Simulation summary

MoMn [Cmmm, orthorhombic] was studied in DFT (PBE), where its E_f equals 0.1 eV/atom.

The point defect La(Ba) in Ba2HfS4 [I4/mmm, tetragonal] (10% La substitution) was studied in DFT (PBEsol) (remark: doubtful), where its net μ_spin per cell equals 0.001 μB and its maximum local spin moment equals 0.000 μB.

an Al2O3(010) slab [Pnnm, orthorhombic] (14.6 Å thick film) was studied in PBE+D3(BJ), where its EA equals 4.2 eV. In experiments on Al2O3 (amorphous), the electron affinity is 3 eV.

Within DFT (PBE), the (010) surface of W2MoGe2Si4 [Imm2] (9.8 Å film) is found to have a WF of 4.8 eV.

Within DFT-LDA, ScInAl4N6 [Cm, monoclinic] is found to have an enthalpy of mixing ΔH_mix from the Cm end members InAl2N3 and ScAl2N3 of 0.913 meV per atom.

Within HSE06@PBE, a freestanding sheet of PbBrI [P3m1, trigonal] (1-layer slab) is found to have a computed minimum direct band gap of 3.853 eV.

Nb3Zr2N5 [C2/m, monoclinic] was studied in DFT (PBE), where its atomic volume equals 11 Å³/atom.

The point defect Ta(Nb) in K2NbBiO6 [Fm-3m, cubic] (1 in every 4 substituted) was studied in DFT (PBE), where its substitution energy equals -0.5 eV.

Within DFT (PBEsol), a RbK5Cl6(010) slab [C2/m, monoclinic] (6.7 Å thick film) is found to have a valence band maximum below the vacuum level of 5.7 eV.

InGa4As5 [Imm2, orthorhombic] was studied in WC (remark: doubtful: it includes the strain energy of another functional's geometry), where its E_f equals -0.3 eV/atom.

Within DFT (PBE), the point defect Pb(Al) in InAlP2 [P3m1, trigonal] (1 in every 9 substituted) is found to have a computed maximum gap around the Fermi energy of 0.336 eV and a computed occupied-unoccupied gap of 0.000 eV. As measured, Al0.5In0.5P (alloy, F-43m) has a smallest direct gap of 2.61 eV (film, 6e+17 carriers per cm³, p-type cladding layer in laser structure, photoreflectance).

Within DFT (PBE), a sheet of LaTe3 is found to have a WF of 5.0 eV.

a C49-TiSi2(001) slab (8.9 Å thick film) was studied in revPBE, where its near-Fermi-level density of states (DOS, window half-width ≈ 0.2 eV) equals 0.344 states/eV per atom.

A sheet of BiTaSe4 [Cm] (1 layer) was studied in DFT-LDA (remark: doubtful: it includes the strain energy of another functional's geometry), where its E_f equals -0.3 eV/atom.

Within DFT (PBE), the point defect Al(Si) (site 2 of 2) in GeSi5N8 [I-4, tetragonal] (1 in every 20 substituted) is found to have a substitution energy of 0.8 eV.

Within r2SCAN+SOC, TaNbS4 [P-6m2, hexagonal] (remark: doubtful) is found to have a near-Fermi-level density of states (DOS, window half-width ≈ 0.4 eV) of 0.634 states/eV per atom.

Within r2SCAN meta-GGA, the point defect N(i)^{0} in Zr3Si3N8 [R3, rhombohedral] (simulation box of 28 atoms) is found to have a max. displacement of host atoms of 0.277 Å.

The point defect N(O) (site 3 of 3) in Mg4ZnO5 [R-3m, rhombohedral] (1 in every 20 substituted) was studied in DFT (PBEsol), where its computed occupied-unoccupied gap equals 0.000 eV.

A (110) film of WGeSi (about 9 Å thick, with V for the outermost Ge) was studied in DFT (PBE), where its mean nearest-neighbour (NN) spacing equals 2.575 Å, its vertical height h between the lowest and highest atoms equals 7.603 Å and its dNN between a substituted site and the rest of the film equals 2.607 Å.

The point defect Co(Ir) in Ru5Ir [R32, rhombohedral] (1 in every 4 substituted) was studied in DFT (PBEsol), where its near-Fermi-level density of states (DOS, window half-width ≈ 0.4 eV) equals 0.853 states/eV per atom.

Within AM05, H2YGaO4 [Pm] (remark: doubtful: it includes the strain energy of another functional's geometry) is found to have an E_f of -2.0 eV/atom.

KPb2 [Fd-3m] was studied in DFT (PBE), where its near-Fermi-level density of states (DOS, window half-width ≈ 0.4 eV) equals 0.422 states/eV per atom.

Within HSE06 hybrid DFT, TiO2-II [Pbcn] is found to have a computed band gap of 4.1 eV. In the lab, TiO2 (Pbcn) shows a band gap of 3.18 eV (powder, nanostructure, valence-loss EELS and UV-VIS diffuse reflectance).

Within PBE+D3(BJ), a neutral S vacancy (site 2 of 3) in ZrSnS3Se [P3m1] (24-atom cell) (remark: doubtful: the moment doesn't fit the electron count, so bands are partly filled on this k-mesh) is found to have a net μ_spin per cell of 0.885 μB and a maximum local spin moment of 0.111 μB.

The (110) surface of Li2ScAg2 [C2/m] (3.5 Å film) was studied in DFT (PBEsol), where its surface energy equals 1.0 J m-2.

Ni4SiGeO8 [F-43m, cubic] was studied in r2SCAN meta-GGA (remark: doubtful: it includes the strain energy of another functional's geometry), where its E_f equals -1.8 eV/atom.

Within PBEsol+D3, the (100) surface of GeSi2N4 [P21/m] (13.5 Å film) is found to have a valence band maximum below the vacuum level of 6.9 eV.

CoCu [P2/m] was studied in MEAM (force field), where its atomic volume equals 12 Å³/atom.

Within PET-MAD-S 1.6 (machine-learned potential), a ZnSiBi2(11-20) slab [R3m, rhombohedral] (9.0 Å thick film) is found to have a surface energy of 0.4 J m-2.

The point defect V(La)^{0} in LaYCuO4 [I4mm, tetragonal] (supercell size: 35 atoms, reference: pure elements) was studied in DFT (PBEsol), where its formation energy equals 12.7 eV.

Within DFT (PBE), a h-MgO(0001) slab (6.3 Å thick film) is found to have a surface energy of 0.8 J m-2. Experimentally, MgO (Fm-3m) has a mean surface energy of 1.04 J/m² (powder, heat of solution).

Within DFT (PBE), a TiTaSi4(010) slab [P21/m, monoclinic] (3.6 Å thick film) is found to have a mean nearest-neighbour (NN) spacing of 2.464 Å, a vertical distance between the film's topmost and bottommost nuclei of 2.166 Å and a minimum interatomic distance of 2.369 Å.